Computed values

At the PBE level, GaAlO3 (0001) in R-3 (t_film = 13.4 Å) shows an ionization energy of 6.54 eV.
As measured, AlAs (zincblende, F-43m) has a density of 3.76 g/cm³. At the PBEsol level, B1 aluminum arsenide shows a lattice constant a of 5.252 Å, a density of 4.672 g/cm³, a mean distance to the nearest neighbour of 2.626 Å and a shortest distance between two atoms of 2.626 Å.
At the SevenNet-l3i5 (machine-learned potential) level, Be2LaScO5 in Cc shows a volume of 11.4 Å³ per atom.
In experiments on Co (hcp, P63/mmc), the work function is 5.1 eV ((0001) face, 300 K, photoemission). According to PBEsol, the (0001) surface of dhcp Co in P63/mmc (6.0 Å film) has a work function of 5.13 eV.
At the PBE level, an In atom occupying a Sn lattice site (InSn) in ilmenite-type magnesium metastannate (1 of 8 replaced) (remark: doubtful: it includes the strain energy of another functional's geometry) shows a substitution energy of 1.97 eV.
According to PBE, TaW (100) in Cmmm (t_film = 6.4 Å) (remark: doubtful: it includes the strain energy of another functional's geometry) has a surface energy of 3.58 J/m².
At the HSE06 level, Sn substituting for Al (site 2 of 3) in HAl5O8 in P63mc (1 in 10) shows a calculated widest gap near the Fermi level of 3.884 eV and a calculated gap between filled and empty levels of 0.000 eV.
At the PBEsol level, WRuO4 in Cmmm shows a formation energy of -1.62 eV per atom.